Q: What does DFT-PBE give for CaMgNH [I41md]?
A: The ΔE relative to the I4̄m2 configuration is -19.41 meV atom⁻¹.

Task: estimate the MACE-MPA-0 (machine-learned potential) result for orthorhombic IrCuAl [Pmmm, orthorhombic].
Answer: volume 16.5 A^3/atom

Task: estimate the MACE-MPA-0 (machine-learned potential) result for tetragonal CoI₂ (cobalt diiodide) [P4/mmm, tetragonal] (remark: not the ground state; doubtful: it includes the strain energy of another functional's geometry).
Answer: formation energy from the elements 0.21 eV/atom
Experimentally, CoI2 (P-3m1) has a formation enthalpy of -88.7 kJ/mol (298 K).

Q: What does TPSS give for orthorhombic zinc silicon nitride [Pna2₁, orthorhombic] (ε_biax = +1% in the (001) plane, all other strains zero)?
A: The electron effective mass is 0.33 m0.

Task: estimate the rev-vdW-DF2 result for orthorhombic SrTiO₃ (strontium titanium oxide) [Amm2, orthorhombic].
Answer: volume 12.2 A^3/atom
In experiments on SrTiO3 (Pm-3m), the volume is 11.91 Å³/atom (diffraction).

Q: What does DFT-PBEsol give for orthorhombic MgCd₂ZnSe₄ [Amm2, orthorhombic] (uniaxially strained by -1.2% along [100]) (remark: doubtful)?
A: The static ε_r is 10.0.

Task: estimate the PET-OMAD-S (machine-learned potential) result for monoclinic ScAl₂BN₄ [Pm, monoclinic].
Answer: volume 10.2 A^3/atom

Task: estimate the DFT-PBE result for Ba2SrTi3O9 [Cmmm] (-3.6% uniaxial strain along [010], other dimensions held) (remark: doubtful).
Answer: orientationally averaged effective hole mass (harmonic average) 1.159 m0 and strain energy E_s 17.36 meV atom⁻¹

Q: What does DFT-PBEsol give for beta-Ge3N4 [P63/m] (-1.2% biaxial strain in the (0001) plane) (remark: doubtful)?
A: The strain energy E_s is 5.119 meV atom⁻¹.

Q: What does DFT (LDA) give for monoclinic NaAgCuF₄ [Pc, monoclinic]?
A: The unit-cell parameter a is 3.193 Å, the lattice parameter b is 9.480 Å, the cell parameter along the c axis is 5.545 Å, the volumetric mass density is 5.352 g/cm^3, the mean nearest-neighbour (NN) spacing is 1.995 Å and the conventional unit cell angle β is 91.34 °.

Q: What does r2SCAN+rVV10 give for orthorhombic Sn₂BiNbO₆ [Amm2, orthorhombic] (remark: doubtful)?
A: The electron effective mass is 1.40 m0.

Q: What does DFT (LDA) give for tetragonal YPS₄ (yttrium thiophosphate) [I4̄, tetragonal]?
A: The volume is 21.1 A^3/atom.
In experiments on YPS4 (I41/acd), the volume is 22.47 Å³/atom (diffraction).

Task: estimate the PBE+D3(BJ) result for hexagonal InGaS₂ [P6₃mc, hexagonal] (with the lattice vectors of InGaSe₂).
Answer: mean nearest-neighbour (NN) spacing 2.494 Å and mean bond length between the S site and its 3 nearest neighbours 2.494 Å

Task: estimate the rigid-ion Morse (force field) result for triclinic SnSiGe₂O₈ [P1̄, triclinic] (ε_biax = +1% in the (001) plane, all other strains zero).
Answer: strain energy E_s 3.729 meV atom⁻¹ and average of the two in-plane principal stresses (tension taken as positive) 5.985 GPa

Q: What does MACE-MPA-0 (machine-learned potential) give for Al4PAs2Sb [Pmm2]?
A: The min. optical phonon freq. at Γ (imag. as negative) is 70.69 cm⁻¹.

Task: estimate the DFT-PBEsol result for hexagonal GdYTe₂ [P6̄m2, hexagonal].
Answer: unit-cell parameter a 4.060 Å, cell parameter along the c axis 8.057 Å, volumetric mass density 7.238 g/cm^3, mean nearest-neighbour (NN) spacing 3.083 Å, smallest first-neighbour distance of tellurium 3.075 Å and longest Te–neighbour distance in the first coordination sphere 3.106 Å